[PBE] ordered SrS0.25Se0.75 [R-3m], -1% uniaxial deformation along [11-20]: lattice parameter c = 43.40 Å, density ρ = 4.253 g/cm3, mean distance to the closest neighbouring atom = 3.103 Å, distance from strontium to the closest atom in its first coordination shell = 3.058 Å, maximum first-shell Sr–neighbour separation r_max = 3.140 Å, average lateral strain = 0.258 %
[PBEsol] Sn3S4Se2, isolated sheet: unit-cell edge length a = 3.700 Å, unit-cell edge length b = 19.20 Å, mean distance to the closest neighbouring atom = 2.600 Å, distance between the outermost atomic planes = 3.110 Å
[PBEsol] ZrP2 [Pnma], -1.5% uniaxial deformation along [010] (remark: doubtful: the average over energy may be far from the value at the Fermi level itself, and can even change the other way): N(E) within ~0.4 eV of E_F = 0.184 states/eV per atom
[MACE-MPA-0 (machine-learned potential)] GaInY2N4 [P2/m]: G_VRH = 55.39 GPa, Hill Young's modulus E_H = 147.4 GPa, VRH Poisson's ratio = 0.331, polycrystalline longitudinal sound velocity = 5.737 km s⁻¹, transverse sound velocity v_t of the polycrystalline aggregate = 2.885 km s⁻¹, Debye characteristic temperature from elastic data = 409.1 K
[HSE06@PBE] Ca2ZrSnO6 [P4/mmm], using the Pb2ZrSnO6 cell parameters: calculated band gap = 3.78 eV
[rVV10] GeBi3SbTe7 [P3m1]: average electron effective mass = 0.11 m_e
[LDA] rutile-type SiO2 (remark: doubtful: it includes the strain energy of another functional's geometry): ΔH_f = -3.16 eV atom⁻¹ [experiment: formation enthalpy -874.4 kJ/mol, or -3.0207 eV/atom (stishovite, 298 K)]
[PBE] Re3Se5S, sheet: ΔH_f = -0.18 eV atom⁻¹
[r2SCAN] TaV2W3 [Cmmm] (remark: doubtful: the k-mesh, or the interpolation on it, may be too coarse): N(E) within ~0.2 eV of E_F = 0.774 states/eV per atom
[PBE] B2 FeRh [Pm-3m]: N(E) within ~0.2 eV of E_F = 0.980 states/eV per atom, mean Fermi velocity ⟨v_F⟩ = 3.002 10⁵ m/s, electron spin polarization in an energy window around E_F = -80.13 %, G_VRH = 78.62 GPa, Hill Young's modulus E_H = 208.0 GPa, elastic modulus C11 = 259.4 GPa [experiment: Young's modulus 170 GPa (measured Young's modulus)]
[r2SCAN+D3(BJ)] AlAsO4 [I-4]: calculated smallest direct gap = 5.171 eV
[PBEsol] CdB2ZrO6 [R-3], -1% biaxial strain in the (0001) plane: volume per atom = 10.8 Å³/atom